Computed values

Q: What does DFT (PBEsol) give for wurtzite aluminum monophosphide (-1.5% biaxial strain in the (0001) plane)?
A: The minimum optical phonon frequency ω_min at the Γ point (imaginary modes negative) is 96.75 cm-1, the mean clamped-ion dielectric constant is 8.426, the n_avg (long-wavelength limit, mean over directions) is 2.903 and the birefringence (ne − no) is 0.083.
When unstrained AlP (F-43m) is measured, the electronic permittivity is 7.54. When unstrained AlP (zincblende, F-43m) is measured, the refractive index is 3 (at 500 nm).

Q: What does HSE06 hybrid DFT give for orthorhombic strontium zirconium trioxide (Pnma) (+2% biaxial strain in the (100) plane)?
A: The atomic volume is 14.1 A^3/atom.
Measurements on unstrained SrZrO3 (Pnma) find a volume of 13.79 Å³/atom (diffraction).

Task: estimate the DFT (PBEsol) result for LaSn2BiO6 (R-3) (+0.5% uniaxial strain along [11-20]).
Answer: electron effective mass m* 0.98 m₀

Task: estimate the r2SCAN meta-GGA result for Sc4SeS2 (R-3m).
Answer: formation energy -1.74 eV per atom

Task: estimate the EAM (force field) result for ZrPt8 (I4/mmm).
Answer: atomic volume 16.0 A^3/atom

Q: What does HISS give for carbon diselenide (P42/mnm) (at 3 GPa)?
A: The theoretical lowest direct band-gap energy E_dir is 2.619 eV.

Task: estimate the DFT (PBEsol) result for Pd2Pt3Ni2 (I4mm) (on the lattice of Co2Pt3Ni2).
Answer: density of states N(E) averaged over approximately EF ± 0.2 eV 1.572 states/eV per atom, spin polarization near the Fermi level -14.11 % and largest on-site spin moment 0.578 μ_B

Q: What does AM05+SOC give for Hf4MoN3 (P63/mmc)?
A: The density of states N(E) averaged over approximately EF ± 0.4 eV is 0.566 states/eV per atom.

Q: What does rVV10 give for VBSe (R-3m)?
A: The formation energy is -0.66 eV per atom.

Task: estimate the DFT (PBEsol) result for InGaMgSe4 (R3m).
Answer: bulk modulus B0 45 GPa

Q: What does r2SCAN+D4 give for C8H4N2S2 (P21/c) (at 3 GPa)?
A: The directional harmonic mean hole mass ⟨1/mh*⟩⁻¹ is 1.893 m₀.

Task: estimate the DD-r2SCANH result for Sr2MgTe3 (P-3m1) (P3m1 order with 33% unlike pairs).
Answer: theoretical band gap 2.77 eV

Q: What does r2SCAN meta-GGA give for VIn3O6 (R3) (no spin) (remark: doubtful: it includes the strain energy of another functional's geometry)?
A: The energy relative to the ferromagnetically initialized configuration is 1237 meV per V atom.

Task: estimate the HSE06 hybrid DFT result for Mo2Co5NiAl4 (I4/mmm).
Answer: theoretical band gap 0.00 eV

Q: What does DFT (PBEsol) give for HfV2N3 (P21/m)?
A: The θD^el is 603.7 K.

Q: What does TPSSh give for Sb4TeSe3I4 (P3m1)?
A: The theoretical lowest direct band-gap energy E_dir is 1.652 eV.

Task: estimate the DFT (PBEsol) result for Na2Cu2CaBi2 (R-3m).
Answer: bulk modulus B0 36 GPa

Task: estimate the HSE06 hybrid DFT result for Ag2Zn3Al3 (R32) (remark: without LO-TO splitting).
Answer: highest Γ-point phonon frequency 354 cm-1

Task: estimate the TPSS result for Sr2RuRhO6 (R-3).
Answer: density of states N(E) averaged over approximately EF ± 0.2 eV 0.133 states/eV per atom, spin polarization near the Fermi level -11.05 % and largest on-site spin moment 1.698 μ_B

Q: What does PET-OMat-S (machine-learned potential) give for Co2HfSi2 (I4/mmm) (+1% uniaxial strain along [110])?
A: The atomic volume is 13.4 A^3/atom.

Q: What does DFT-LDA give for Be2CuScTe4 (I-42m)?
A: The theoretical band gap is 1.04 eV.

Task: estimate the HSE06+BSE result for ScGa2YN4 (Pmm2).
Answer: median photon energy hν for optical transitions 5.836 eV

Task: estimate the DFT (PBEsol) result for Ru3Pd3Al5Sn (Cmm2) (+1% biaxial strain in the (001) plane).
Answer: theoretical band gap 0.00 eV

Q: What does DFT (PBEsol) give for NaVO2 (P2/c)?
A: The density of states N(E) averaged over approximately EF ± 0.4 eV is 0.567 states/eV per atom and the largest on-site spin moment is 1.314 μ_B.
As measured, NaVO2 (C2/m) has an ordered moment of 0.98 μB (powder, for V).